DFT (PBE) gives H1 Li4 N1 (I41/a) an a of 4.843 Å, a lattice parameter c of 9.886 Å, a density ρ of 1.225 g/cm3 and an average distance from each atom to its closest neighbor of 1.934 Å. In the lab, H1 Li4 N1 (I41/a) shows a = 4.877, c = 9.877 Å (293 K, diffraction).

PBE+D3(BJ) predicts that Bi2Te3 (R-3m) (-0.5% biaxial strain in the (0001) plane) has an a of 4.361 Å, a lattice parameter c of 30.30 Å, a density ρ of 7.992 g/cm3, an average distance from each atom to its closest neighbor of 3.098 Å, a shortest Te–X distance (X in the first shell) of 3.064 Å and a longest Te–neighbour distance in the first coordination sphere of 3.233 Å. In the lab, unstrained Bi2Te3 (tellurobismuthite, R-3m) shows a = 4.38, c = 30.6 Å (natural mineral, trace Se, X-ray powder diffraction). In the lab, unstrained Bi2Te3 (tetradymite, R-3m) shows a density of 7.73 g/cm³.

DFT (PBEsol) gives Ge1 O6 Si2 (C222) an a of 5.143 Å, a cell length b of 9.045 Å, a lattice parameter c of 5.667 Å, a density ρ of 2.832 g/cm3, an average distance from each atom to its closest neighbor of 1.630 Å and a shortest Ge–X distance (X in the first shell) of 1.733 Å.

DFT (PBE) predicts that RuCoNiSi6 (Imm2) (+1% biaxial strain in the (001) plane) has an a of 3.850 Å, a cell length b of 5.651 Å, a lattice parameter c of 11.46 Å, a density ρ of 5.159 g/cm3, an average distance from each atom to its closest neighbor of 2.345 Å and a shortest Si–X distance (X in the first shell) of 2.322 Å.

DFT (PBE) predicts that Nb3Co8Al (R3m) has an a of 4.731 Å, a lattice parameter c of 23.18 Å, a density ρ of 8.619 g/cm3 and an average distance from each atom to its closest neighbor of 2.474 Å.

DFT (PBEsol) gives H4 K2 Mg1 (I4/mmm) (+1.2% isotropic strain within the (001) plane) an a of 4.039 Å, a lattice parameter c of 13.34 Å, a density ρ of 1.626 g/cm3, an average distance from each atom to its closest neighbor of 2.220 Å, a shortest H–X distance (X in the first shell) of 1.990 Å and a longest H–neighbour distance in the first coordination sphere of 2.020 Å. Experimentally, unstrained H4 K2 Mg1 (I4/mmm) has a = 4.036, c = 13.592 Å (diffraction).

DFT (PBE) gives Ge1 Si1 W1 (I4mm) an a of 3.287 Å, a lattice parameter c of 8.086 Å, a density ρ of 10.82 g/cm3 and an average distance from each atom to its closest neighbor of 2.650 Å.

rev-vdW-DF2 predicts that Bi2 Co1 Ni1 O6 (P4mm) (ε_[001] = +2%, uniaxial) has an a of 3.696 Å, a lattice parameter c of 8.595 Å, a density ρ of 8.931 g/cm3, an average distance from each atom to its closest neighbor of 1.983 Å, a shortest Co–X distance (X in the first shell) of 1.832 Å and a longest Co–neighbour distance in the first coordination sphere of 1.877 Å.

PBE+D3(BJ) gives Al1 B3 N2 P2 (P3m1) an a of 2.702 Å, a lattice parameter c of 12.28 Å, a density ρ of 3.194 g/cm3, an average distance from each atom to its closest neighbor of 1.733 Å, a shortest B–X distance (X in the first shell) of 1.547 Å and a longest B–neighbour distance in the first coordination sphere of 1.641 Å.

DFT (PBE) gives Ba2 O6 Ta1 Ti1 (P4/mmm) an a of 4.074 Å, a lattice parameter c of 8.176 Å, a density ρ of 7.335 g/cm3 and an average distance from each atom to its closest neighbor of 2.185 Å.

DFT (PBEsol) predicts that InAl2P3 (P3m1) has an a of 3.961 Å, a lattice parameter c of 9.717 Å, a density ρ of 3.291 g/cm3, an average distance from each atom to its closest neighbor of 2.389 Å, a shortest Al–X distance (X in the first shell) of 2.352 Å and a longest Al–neighbour distance in the first coordination sphere of 2.404 Å.

r2SCAN+D3(BJ) gives In4 S3 Se1 (P-3m1) (-1% isotropic strain within the (0001) plane) an a of 3.870 Å, a lattice parameter c of 33.16 Å, a density ρ of 4.900 g/cm3, an average distance from each atom to its closest neighbor of 2.543 Å, a shortest S–X distance (X in the first shell) of 2.520 Å and a longest S–neighbour distance in the first coordination sphere of 2.520 Å.